Computed values

vanadium molybdenum selenide (VMoSe4) [#11], constrained to the WMoSe4 lattice by PBE+D3(BJ) => density of states within about 0.4 eV of the Fermi level 0.454 states/eV per atom, spin polarisation near the Fermi level 11.16 %, largest spin moment on one atom 0.781 μB
Ni by RPBE => density of states within about 0.2 eV of the Fermi level 1.535 states/eV per atom, mean Fermi velocity 3.034 10⁵ m/s, spin polarisation near the Fermi level -78.59 %, largest spin moment on one atom 0.673 μB; vs experiment: ordered moment = 0.62 μB (for Ni, neutron scattering)
zirconium tantalum vanadium nitride (ZrTaV2N4) [#166] by PET-OMAD-S (machine-learned potential) (remark: without LO-TO splitting) => highest zone-center phonon 588 cm⁻¹
intermetallic NiAl2 [#139], +0.5% (001) biaxial strain by DFT (PBEsol) => volume 13.2 Å³ per atom
magnesium aluminum hafnium oxide (MgAl2HfO6) [#51], Pmma ordering, 67% unlike pairs by MACE-MPA-0 (machine-learned potential) => formation energy -3.13 eV per atom
Ga4 S1 Se2 Te1 [#156] by PBE+D3(BJ) => formation energy -0.50 eV per atom
W3Ge2Si4 [Cm], at 4 GPa by DFT (r2SCAN) => lattice constant a 8.522 Å, lattice constant b 3.229 Å, lattice constant c 9.699 Å, density 10.88 g/cm³, mean distance to the nearest neighbour 2.594 Å, shortest distance from Si to its first shell of neighbours 2.576 Å
Ge1 N2 O1 Si1 [#9], +0.5% (100) biaxial strain by DFT (PBE) => lattice constant a 9.193 Å, lattice constant b 5.716 Å, lattice constant c 5.055 Å, density 3.619 g/cm³, mean distance to the nearest neighbour 1.708 Å, shortest distance from O to its first shell of neighbours 1.637 Å